Calculated properties

r2SCAN predicts that Ba₆SnS₈ (space group No. 225) has a static dielectric constant ε_0 of 12.0.
PBEsol gives Sc₇InN₈ (space group No. 139) an elastic stiffness constant C44 of 160.0 GPa, a Voigt-Reuss-Hill Poisson ratio ν_VRH of 0.206, a polycrystalline P-wave velocity of 9.100 km s⁻¹, an aggregate shear-wave velocity V_S of 5.535 km s⁻¹ and a θ_D from elastic constants of 810.6 K.
PBEsol predicts that Nb₅In₃ (space group No. 65) has a minimum optical phonon frequency ω_min at the Γ point (imaginary modes negative) of 104.4 1/cm.
r2SCAN+D4 gives Al₆N₄PAs (space group No. 156) (using the Ga₆N₄PAs cell parameters) a computed band gap of 0.00 eV.
PET-OMAD-S (machine-learned potential) predicts that AgTl₃P₂Se₂ (space group No. 115) has a V/N of 27.8 Å³ per atom.
r2SCAN predicts that Ti2SiC (space group P4/mmm) has a V/N of 13.3 Å³ per atom.
LDA gives AuCu (space group No. 12) a N(E) within ~0.4 eV of E_F of 0.292 states/eV per atom.
HSE06 gives In₂Ga₃P₂As₃ (space group No. 44) (-2% (001) biaxial strain) a computed band gap of 1.17 eV.
vdW-DF3-opt1 predicts that LaBr₂ (space group No. 160) (+1.2% (0001) biaxial strain) has a V/N of 33.0 Å³ per atom. Experimentally, unstrained LaBr2 (P63/mmc) has a volume of 33.71 Å³/atom (diffraction).
r2SCAN gives Li₂AlBSe₄ (space group No. 82) a computed band gap of 3.05 eV.
PBEsol gives AgSb₂Sn (space group No. 99) a V/N of 23.7 Å³ per atom.
PBEsol gives CaAuAg₃ (space group No. 107) an E_form of -0.23 eV atom⁻¹.
MACE-MPA-0 (machine-learned potential) predicts that LaSc₃Se₄O₄ (space group No. 5) has an E_form of -2.47 eV atom⁻¹.
HSE06 gives GaBP₂ (space group No. 160) (+2% (0001) biaxial strain) a computed minimum direct energy gap of 1.878 eV.
PET-OMAD-S (machine-learned potential) predicts that NiAs₂ (space group No. 15) (remark: without LO-TO splitting) has a highest-frequency Γ mode without LO–TO splitting of 319 1/cm.
PBEsol predicts that LiLuPdSn (space group No. 216) (remark: without LO-TO splitting) has a highest-frequency Γ mode without LO–TO splitting of 352 1/cm.
mBEEF predicts that Ba2CdF6 (space group P-3m1) has an E_form of -3.55 eV atom⁻¹.
LDA predicts that InAl4N2As3 (space group R3m) (on the lattice of InGa4N2As3) has a N(E) within ~0.2 eV of E_F of 0.072 states/eV per atom.
GFN1-xTB (tight binding) gives Al4PAs3 (space group P-4m2) an isotropic shear modulus μ (Hill approximation) of 30.09 GPa, an E_Hill of 78.77 GPa, an elastic stiffness constant C11 of 116.7 GPa, an elastic stiffness constant C12 of 33.25 GPa, an elastic stiffness constant C13 of 55.86 GPa and an elastic stiffness constant C33 of 94.55 GPa.
PBEsol predicts that Mg₂Cd₃Se₅ (space group No. 166) (applied [11̄00]–[112̄0] shear of +1.8%) has an E_strained − E_unstrained of 0.811 meV per atom and a τ of 0.670 GPa.
PBEsol predicts that ScGa₂Cu₃O₆ (space group No. 12) (remark: doubtful: it relaxed to a cell whose proportions differ from the given one's by over 8%) has a polycrystalline P-wave velocity of 6.346 km s⁻¹, an aggregate shear-wave velocity V_S of 3.058 km s⁻¹ and a θ_D from elastic constants of 453.4 K.
HSE06 predicts that V₂Mn (space group No. 139) (-1% (110) biaxial strain) has a computed band gap of 0.00 eV.
HISS gives Hg₅S₄Te (space group No. 119) (using the Cd₅S₄Te cell parameters) a computed minimum direct energy gap of 0.332 eV.
PBEsol gives NaNbS₂ (space group No. 187) (remark: without LO-TO splitting) a highest-frequency Γ mode without LO–TO splitting of 416 1/cm.
r2SCAN predicts that PtPbBiO₆ (space group No. 149) (-1.2% (0001) biaxial strain) has a V/N of 13.9 Å³ per atom.
r2SCAN+SOC gives Nb11Os (space group Immm) (at 12 GPa) a N(E) within ~0.4 eV of E_F of 0.998 states/eV per atom.
MACE-MPA-0 (machine-learned potential) predicts that BaScPdCd (space group No. 160) (remark: without LO-TO splitting) has a highest-frequency Γ mode without LO–TO splitting of 149 1/cm.
PET-OMat-S (machine-learned potential) predicts that AlB₃N₄ (space group No. 215) (at 4 GPa) has an orientation-averaged phonon thermal conductivity at 300 K of 122.7 W/mK and an orientation-averaged phonon thermal conductivity at 300 K for isotopically pure material of 129.7 W/mK.
r2SCAN predicts that ScSb (space group No. 194) (at 1 GPa) has a relative volume change of -1.391 %.
HSE06 gives Mg₂Mn₂SeTe₃ (space group No. 115) (remark: not the ground state) an E_form of -0.95 eV atom⁻¹.
HSE06 gives Sc3W2Se (space group Immm) a minimum optical phonon frequency ω_min at the Γ point (imaginary modes negative) of -108.9 1/cm.
MACE-MPA-0+D3(BJ) (machine-learned potential) gives Ba₄Tl₃InBi₂As₂ (space group No. 8) an aggregate shear-wave velocity V_S of 1.573 km s⁻¹ and a θ_D from elastic constants of 157.7 K.